First-principles data

PBE+D3(BJ) gives Cd3STe2 in P31m a formation energy of -0.53 eV/atom.
PBE gives LiSbTe₂ in P-3m1, no. 164 an electron effective mass of 0.13 m_e.
PBE gives Ga₇P₅As₂ in Cm, no. 8 a calculated widest gap near the Fermi level of 0.987 eV and a calculated gap between filled and empty levels of 0.987 eV.
LDA predicts that hafnium-site zirconium (Zr_{Hf}) (3-fold site) in Hf₈C₅ in R-3m, no. 166 (site fraction 1/16) (remark: doubtful: it includes the strain energy of another functional's geometry) has a substitution energy of 0.08 eV.
revPBE+D3(BJ) gives a neutral phosphorus-site vacancy (V_{P}) in GaAlP₂ in P-4m2, no. 115 (32-atom supercell, elemental reference states) (remark: doubtful: it includes the strain energy of another functional's geometry) a formation energy of 4.23 eV.
PET-OMat-S (machine-learned potential) predicts that CdSnIBr₃ in Cm, no. 8 (remark: doubtful: it includes the strain energy of another functional's geometry) has an energy of mixing from CdSnBr4 and CdSnI4 in the C2/m structure of 2.155 meV/atom.
PBE predicts that Ag substituting for Bi in Cu3Sn2Bi in P-3m1 (1 in 6) has a lattice constant a of 4.242 Å, a lattice constant c of 15.40 Å, a mean distance from the doped site to its 6 nearest neighbours of 2.728 Å and a change in volume per atom of -1.471 %.
PBE predicts that a (100) slab of LiZrSiP in P4/nmm, no. 129 (7.1 Å thick layer) (remark: doubtful: it includes the strain energy of another functional's geometry) has a surface energy of 1.84 J/m2.
r²SCAN gives a (11-20) slab of PbSnSe₂ in R-3m, no. 166 (4.3 Å thick layer) a calculated band gap of 1.52 eV.
PET-OMat-S+D3(BJ) (machine-learned potential) gives a neutral phosphorus-site vacancy (V_{P}) (4-fold site) in copper diphosphide (CuP₂) in P2₁/c, no. 14 (P-rich case, periodic cell with 24 atoms) a formation energy of 2.30 eV.
PET-OMAD-S (machine-learned potential) gives a (010) slab of InAl₂Sb₃ in Imm2, no. 44 (13.5 Å thick layer) a surface energy of 0.59 J/m2.
PBE predicts that a sheet of BiSbSe3 in R3m (2 layers) has a calculated smallest direct gap of 0.414 eV.
r²SCAN gives the (11-20) surface of K4ZnP2 in R-3m (8.5 Å film) an electron affinity of 2.20 eV.
PBEsol predicts that WCrSi₄ in C2/m, no. 12 has a density of states within about 0.2 eV of the Fermi level of 0.127 states/eV per atom.
PBE gives a neutral O vacancy (site 4 of 4) in GeSiO4 in P21 (24-atom cell, from the pure elements) (remark: doubtful: it includes the strain energy of another functional's geometry) a formation energy of 3.45 eV.
PBE+D3(BJ) gives InSbTe₃ in P-1, no. 2 (remark: doubtful) a density of states within about 0.4 eV of the Fermi level of 0.284 states/eV per atom.
r²SCAN predicts that a (11-20) slab of VSiC₂ in P3m1, no. 156 (4.7 Å thick layer) has a work function of 4.61 eV.
PBE+D3(BJ) predicts that a (110) slab of cesium iodide (CsI) in Fm-3m, no. 225 (13.5 Å thick layer) (remark: doubtful: it includes the strain energy of another functional's geometry) has a surface energy of 0.21 J/m2.
Experimentally, Ni (Fm-3m) has a mean surface energy of 1.9 J/m². PET-OMat-S (machine-learned potential) predicts that the (10-10) surface of hcp Ni in P63/mmc (6.4 Å film) has a surface energy of 2.06 J/m2.
PBE predicts that Mn₄CoNi₃Al₄Si₄ in P-43m, no. 215 has a density of 6.172 g/cm³, a mean distance to the nearest neighbour of 2.434 Å, a lattice constant a of 5.663 Å, a mean distance from Co to its 8 nearest neighbours of 2.423 Å and a mean distance from Ni to its 8 nearest neighbours of 2.462 Å.
PW91 gives a neutral silicon-site vacancy (V_{Si}) (site 7 of 15) in GeSi₁₅ in Cm, no. 8 (Si-rich case, periodic cell with 48 atoms) (remark: doubtful: it includes the strain energy of another functional's geometry) a formation energy of 2.62 eV.
PBE gives the (010) surface of TiPdSi2 in Pmn21 (11.4 Å film) (remark: doubtful: it includes the strain energy of another functional's geometry) a surface energy of 0.84 J/m2.
PBE gives a (010) slab of Cs₂ZrPAs in Immm, no. 71 (10.7 Å thick layer) a density of states within about 0.2 eV of the Fermi level of 0.897 states/eV per atom.
When Mg3P2 (Pn-3m) is measured, the volume is 20.75 Å³/atom (diffraction). SevenNet-0 (machine-learned potential) gives magnesium phosphide (Mg₃P₂) in Pn-3m, no. 224 a volume of 22.1 Å³/atom.